DFT results

| Compound | Symmetry | Case | Theory | Result | experimental value |
|---|---|---|---|---|---|
| CaPb3 | Pm-3m | - | r²SCAN | total magnetic moment per atom 0.00 Bohr magnetons per atom | - |
| SrCu2Ga | R-3m | - | GGA-PBEsol | ratio of the resistivity along the least conductive direction to that along the most conductive 6.63; lowest principal resistivity ρ_min at 300 K (phonon scattering only) 9.80 micro-ohm cm; resistivity of a square wire of width 8 nm at 300 K 16.5 micro-ohm cm; Drude relaxation time at 300 K 10.6 fs; unscreened plasma energy ħω_p calculated with the PBEsol functional 5.82 eV; ρ_ph(77 K) from Ziman's resistivity formula 2.80 micro-ohm cm | - |
| BaLuPd2P2 | P63/mmc | - | r²SCAN | solar absorption efficiency of a flat surface 54 %; quasi-static Q_LSPR (−ε_1/ε_2) at 633 nm 0.00; reflectance (633 nm) 40 %; visible light transmittance of a film 10 nm thick 34 %; reflectance contrast between polarisations at 633 nm 0 points; ratio of the second-largest to the largest principal plasma energy 1 | - |
| PtI2 | C2/m | temperature: 300, doping: 19 | scattering in proportion to the density of states in r2SCAN with spin-orbit coupling | n-type Seebeck coefficient S (10¹⁹ cm⁻³, 300 K, DOS-proportional scattering) -295 uV/K; p-type Seebeck coefficient S (10¹⁹ cm⁻³, 300 K, DOS-proportional scattering) 287 uV/K | - |
| Li2Tm3PS4 | R3m | temperature: 300 | Boltzmann equation in r2SCAN | Tr(κ_L)/3 at 300 K from DFT (r2SCAN) and the Boltzmann transport equation 6.20 W/mK; mean phonon Γ/ω (r2SCAN, 300 K) 2.2 %; ratio of coherence conductivity κ_c to total lattice thermal conductivity κ_L at 300 K (BTE with the r2SCAN functional) 2 % | - |
| KNa(IO3)2 | R3 | - | r2SCAN, for one domain at 0 K | unsigned longitudinal piezoelectric modulus d in the c direction 50.2 pC/N | - |
| LiZnGa | P63/mmc | - | r²SCAN | solar absorption efficiency of a flat surface 27 %; quasi-static Q_LSPR (−ε_1/ε_2) at 300 nm 1.86; reflectance (300 nm) 78 %; visible light transmittance of a film 10 nm thick 19 %; reflectance contrast between polarisations at 300 nm 9 points | - |
| NaNbO2F2 | Cmc21 | no spin | r2SCAN+rVV10 | calculated E_g 3.21 eV | - |
| WTcRuGa | F-43m | - | r²SCAN | decomposition energy (negative if stable) -34 meV per atom; DOS(E_F) 0.15 per eV per atom | - |
| Ag2Cd5In4Se12 | I222 | - | HSE | calculated direct band gap 1.38 eV | - |
| zinc blende LiI | F-43m | - | r²SCAN | clamped-ion dielectric permittivity ε(∞) 3.07 | LiI (phase not stated): electronic permittivity 3.8 (4 K) |
| CsNa2AsS4 | I-42m | - | r2SCAN+rVV10 | lowest optical phonon frequency at Γ 48 cm-1; frequency of the highest optical mode at the Γ point (LO–TO splitting included) 433 cm-1 | - |
| LiAgGa2 | Fm-3m | - | r²SCAN | formation energy per atom -0.13 eV per atom | - |
| brannerite-type ZnV2O6 | C2/m | - | r2SCAN+rVV10 | crystal density 4.51 g/cm^3; decomposition energy (negative if stable) -16 meV per atom; cohesive energy per atom 5.55 eV per atom | ZnV2O6 (C2): density 4350 kg/m³ |
| TaP | I41md | - | r²SCAN | quasi-static Q_LSPR (−ε_1/ε_2) at 633 nm 0.00; reflectance (633 nm) 47 %; visible light transmittance of a film 10 nm thick 24 %; reflectance contrast between polarisations at 633 nm 2 points; CIELAB a* − b* -1 | - |
| V2GaC | P63/mmc | - | GGA-PBEsol | resistivity of a square wire of width 8 nm at 300 K 24.6 micro-ohm cm | - |
| NaCuIn2O4 | P-3m1 | - | r²SCAN | cell volume per atom 13.0 Å³/atom | - |
| BaBr2 | Pbca | - | r2SCAN+rVV10 | total magnetic moment per atom 0.00 Bohr magnetons per atom | - |
| PdP2 | C2/c | - | r²SCAN | cell volume per atom 16.9 Å³/atom | - |
| BaTiSiO5 | Cc | - | r²SCAN | calculated E_g 3.02 eV | - |
| KNa7Be4I16 | Pm | - | r2SCAN+rVV10 | crystal density 3.99 g/cm^3; decomposition energy (negative if stable) 38 meV per atom; cohesive energy per atom 2.80 eV per atom | - |
| BeInPO4 | Pna21 | - | HSE | calculated direct band gap 3.49 eV | - |
| gamma-In2S3 | P-3m1 | - | optB86b-vdW | cell volume per atom 22.9 Å³/atom | In2S3 (R-3c): volume 21.83 Å³/atom (diffraction) |
| LaMg4Cu | P-62m | - | PBEsol, Reuss's bound at 300 K | bulk modulus in the Reuss approximation at 300 K calculated with the PBEsol functional 43.2 GPa | - |